Simulation summary

Within MACE-MPA-0 (machine-learned potential), CuLiH2 [P4/mmm] (remark: without LO-TO splitting) is found to have a highest zone-center phonon frequency of 1562 cm-1. Fe2ScAlO6 [R3] was studied in PET-OMat-S (machine-learned potential) (remark: without LO-TO splitting), where its highest zone-center phonon frequency equals 648 cm-1. AlGaCo2 [P4/mmm] was studied in PET-OMat-S (machine-learned potential) (remark: without LO-TO splitting), where its highest zone-center phonon frequency equals 348 cm-1. ScNbO4 [Cmmm] was studied in MACE-MPA-0 (machine-learned potential) (remark: without LO-TO splitting), where its highest zone-center phonon frequency equals 745 cm-1. FeNaN [P6_3mc] (+1% (10-10) biaxial strain, out-of-plane dimension fixed) was studied in GGA-PBE (remark: without LO-TO splitting), where its highest zone-center phonon frequency equals 658 cm-1. CdZnSSe [Pmm2] was studied in GGA-PBEsol (remark: without LO-TO splitting), where its highest zone-center phonon frequency equals 270 cm-1. Ga2Th [P6/mmm] ((0001)-plane biaxial strain: -1.5%) was studied in PET-OMat-S (machine-learned potential) (remark: without LO-TO splitting), where its highest zone-center phonon frequency equals 273 cm-1. Within PET-OMat-S (machine-learned potential), GeSi7 [Pmm2] (pressurized to 3 GPa) (remark: without LO-TO splitting) is found to have a highest zone-center phonon frequency of 514 cm-1. Al3Ag [P4/mmm] (using the CoAl3 cell parameters) was studied in MACE-MPA-0 (machine-learned potential) (remark: without LO-TO splitting), where its highest zone-center phonon frequency equals 410 cm-1. Within PET-OMat-S+D3(BJ) (machine-learned potential), Al2TeSe [R3m] (remark: without LO-TO splitting) is found to have a highest zone-center phonon frequency of 440 cm-1. Within MACE-MPA-0 (machine-learned potential), LuY2LaO6 [Cm] (remark: without LO-TO splitting) is found to have a highest zone-center phonon frequency of 562 cm-1. Ta3AlC [Pm-3m] was studied in r²SCAN (remark: without LO-TO splitting), where its highest zone-center phonon frequency equals 694 cm-1. CsCl-type AlIr was studied in PET-OMAD-S (machine-learned potential) (remark: without LO-TO splitting), where its highest zone-center phonon frequency equals 286 cm-1. Within optB88-vdW, WSSe [P-3m1] (uniaxial ε_[11-20] = +1.5%, ε⊥ = 0) (remark: without LO-TO splitting) is found to have a highest zone-center phonon frequency of 408 cm-1. In experiments on WSSe (Janus 2H-type monolayer, P3m1), the highest zone-centre phonon is 423 cm⁻¹ (monolayer, 10 K, Raman). Within PET-OMAD-S (machine-learned potential), a nanosheet of GaTe (remark: without LO-TO splitting) is found to have a highest zone-center phonon frequency of 276 cm-1. PbSb2O6 [R3] was studied in r2SCAN+rVV10 (remark: without LO-TO splitting), where its highest zone-center phonon frequency equals 724 cm-1.